Computed values

TASK gives CdSn3O4 (Pmm2) a theoretical E$_{g}$ of 0.25 eV.

PBEsol gives Ga$_{4}$PBiSb$_{2}$ (R3m) a theoretical E$_{g}$ of 0.00 eV.

PBEsol gives CuBC$_{4}$N$_{4}$ (P-43m) ((111) in-plane biaxial strain of +2.4%, no out-of-plane cell relaxation) a theoretical E$_{g}$ of 3.19 eV.

HSE06 predicts that AlB2-type HfB$_{2}$ (P6/mmm) (ε$_{biax}$ = +1.5% in the (10-10) plane) has a theoretical E$_{g}$ of 0.00 eV. When unstrained HfB2 (P6/mmm) is measured, the band gap is 0 eV (a metal, no gap).

HISS predicts that AuTi$_{6}$Te$_{2}$ (P-62m) has a theoretical E$_{g}$ of 0.00 eV.

HSE06 predicts that CaMgZn2In (I-4m2) (on the lattice of CaMgZn2Al) has a theoretical E$_{g}$ of 0.00 eV.

OFR2 predicts that MgLiBN$_{2}$ (I-4m2) has a theoretical E$_{g}$ of 2.55 eV.

WC gives TiO$_{2}$ (I4/mmm) a theoretical E$_{g}$ of 3.31 eV. Experimentally, TiO2 (phase not stated) has a band gap of 3.2 eV.

r2SCAN gives Al$_{4}$NiLaGe$_{2}$ (R-3m) (ε$_{biax}$ = -1% in the (0001) plane) a theoretical E$_{g}$ of 0.00 eV.

HSE06 predicts that ordered Ga$_{0.25}$Al$_{0.75}$N (P-4m2) (ε$_{biax}$ = +1% in the (100) plane) has a theoretical E$_{g}$ of 4.38 eV. As measured, Ga0.25Al0.75N (alloy, wurtzite, P63mc) has a band gap of 5.25 eV (film, 300 K, deep-UV photoluminescence).

HSE06 predicts that anti-K2NiF4-type Bi$_{2}$Ca$_{4}$O has a theoretical E$_{g}$ of 1.46 eV.

HSEsol gives HgCs$_{2}$Br (Cmcm) a theoretical E$_{g}$ of 0.00 eV.